DFT-PBEsol predicts that Al2LaLuO6 (R32) has a mean electron mass of 1.74 m_e. RPBE predicts that Fe4LuP12 (Im-3) (remark: doubtful) has a density of states within about 0.4 eV of the Fermi level of 0.267 states/eV per atom. RPBE gives cubic perovskite BaIrO3 a density of states within about 0.2 eV of the Fermi level of 0.882 states/eV per atom and a spin polarisation near the Fermi level of -26.33 %. DFT-PBE gives ReTaV (Imma) ([001] axis strained uniaxially by +1%) a density of states within about 0.2 eV of the Fermi level of 0.906 states/eV per atom. revPBE gives fcc Ta a volume of 19.0 Å³/atom. Measurements on Ta (P-421m) find a volume of 18.44 Å³/atom (295 K, diffraction). r²SCAN+D3(BJ) gives wurtzite InN (P63mc) (+2.25% shear strain between [11-20] and [0001]) an energy relative to the unstrained cell of 1.232 meV/atom and a shear stress of 1.134 GPa. DFT-PBE gives FeMnTi2 (P4/mmm) (remark: without LO-TO splitting) a top optical phonon of 341 cm-1. r²SCAN+rVV10 gives galena (PbS) (starting from the Pmmn structure) a shear modulus (Hill average) of 33.09 GPa, a Young's modulus (Hill average) of 84.02 GPa, an energy relative to the rocksalt structure of -0.44 meV/atom, a Poisson's ratio (Hill average) of 0.269, a longitudinal speed of sound in a polycrystal of 3.720 km/s and a transverse speed of sound in a polycrystal of 2.090 km/s. In experiments on it, the shear modulus is 31.9 GPa (galena, 298 K, isotropic average), the Young's modulus is 84 GPa (cubic, 293 K, polycrystal average from single-crystal data), the Poisson's ratio is 0.28 (galena, isotropic mean value for mineral), the longitudinal speed of sound is 3.65 km/s (from the elastic moduli and density) and the transverse speed of sound is 1910 m/s (NaCl type). DFT-PBEsol gives CaGa2 (P63/mmc) a volume of 20.4 Å³/atom. DFT (LDA) predicts that 10H-SiC (P3m1) (+3.6% biaxial strain in the (0001) plane) has a calculated band gap of 1.70 eV. Measurements on unstrained SiC (phase not stated) find a band gap of 3.0 eV (indirect, at low temperature). PBE+D3(BJ) gives CaHgMg2O4 (R3m) a volume of 11.7 Å³/atom. DFT-PBE predicts that Fe9Ni2Pt (P4/mmm) has a density of states within about 0.4 eV of the Fermi level of 0.908 states/eV per atom, a spin polarisation near the Fermi level of -51.59 % and a largest spin moment on one atom of 2.770 μB. DFT-PBEsol predicts that AgFeO2 (R-3m) (+1.5% uniaxial strain along [1-100]) has a lattice constant a of 2.846 Å, a lattice constant c of 18.77 Å, a density of 7.490 g/cm³, a mean distance to the nearest neighbour of 1.966 Å, a shortest distance from Ag to its first shell of neighbours of 2.136 Å and a longest distance from Ag to its first shell of neighbours of 2.136 Å. In the lab, unstrained AgFeO2 (CsCl2I type, R-3m) shows a = 3.018, c = 18.6 Å. In the lab, unstrained AgFeO2 (delafossite, R-3m) shows a density of 6.39 g/cm³ (single crystal, Berman balance in toluene). DFT-PBE gives ScTiCo4 (F-43m) a density of states within about 0.2 eV of the Fermi level of 1.077 states/eV per atom. PET-OMAD-S (machine-learned potential) gives TiW4 (R-3m) a volume of 15.6 Å³/atom. PET-OMat-S (machine-learned potential) predicts that InAl2SbAs2 (Imm2) has a volume of 27.5 Å³/atom.